Computed values

With PBEsol, we obtain for δ′-LiAl3 (+1.5% uniaxial strain along [111]) (remark: without LO-TO splitting) an ω_max(Γ) of 376 cm⁻¹.
With TPSS, we obtain for Ti2MnSn (space group Fm-3m) (remark: doubtful) an average volume per atom of 15.7 Å3/atom.
With TPSS, we obtain for MoAl5 (space group P6_322) (remark: doubtful: it includes the strain energy of another functional's geometry) an E_form of -0.25 eV per atom.
When In2Ge2O7 (C2/m) at ambient pressure is measured, the volume is 12.54 Å³/atom (diffraction). Calculations on In2Ge2O7 (space group Fd-3m) (at 6 GPa) with r²SCAN yield an average volume per atom of 10.3 Å3/atom.